[HSE06] InB3P4 (space group P-4m2, No. 115): calculated bandgap = 0.66 eV
[PBEsol] InPd5Zr (space group P4/mmm, No. 123): calculated bandgap = 0.00 eV
[GFN1-xTB (tight binding)] 1T-niobium(IV) sulfide, -1.5% [0001] uniaxial strain, lateral dimensions fixed: calculated bandgap = 0.00 eV [lab value: unstrained NbS2 (phase not stated): band gap 0 eV (a metal, no gap)]
[WC] Ba2IrPtO6 (space group P-3m1): calculated bandgap = 0.00 eV
[sX-LDA] Cd2BeSSe2 (space group Imm2, No. 44), constrained to the BeZn2SSe2 lattice: calculated bandgap = 2.41 eV
[PBEsol] PbSnSr8O12 (space group R-3, No. 148), [11-20] axis strained uniaxially by -1%: calculated bandgap = 2.45 eV
[HSE06] ZnCa3O (space group Pm-3m, No. 221), biaxially strained by +2% in the (110) plane, cell otherwise fixed: calculated bandgap = 0.00 eV
[DD-RSH-CAM] GaSbSe (space group Cm, No. 8), pressurized to 1 GPa: calculated bandgap = 1.71 eV
[WC] HgSiSe (space group P3m1, No. 156), pressurized to 1 GPa: calculated bandgap = 0.00 eV
[PBEsol+SOC] Al6Cu3Pt (space group P3m1, No. 156), +2.4% (0001) biaxial strain: calculated bandgap = 0.00 eV
[HSE06@PBE] GeSi5 (space group P-3m1): calculated bandgap = 0.92 eV
[HSE06] NbCuO3 (space group C2/m, No. 12): calculated bandgap = 2.39 eV [lab value: band gap 2.0 eV]
[rev-vdW-DF2] In2Ga4Te3S3 (space group Cm), +4.5% shear strain between [010] and [001]: calculated bandgap = 0.92 eV
[LDA] ordered Hf0.75Zr0.25SSe (space group P-3m1, No. 164) (remark: doubtful: the gap is so narrow that the bands may be crossed or inverted): calculated bandgap = 0.04 eV
[SCAN+rVV10] Be2Si2P3Bi (space group C2, No. 5): calculated bandgap = 0.57 eV
[HSE06] strontium hafnium oxide (space group Cmcm, No. 63): calculated bandgap = 5.55 eV [lab value: SrHfO3 (cubic perovskite, Pm-3m): band gap 6.1 eV]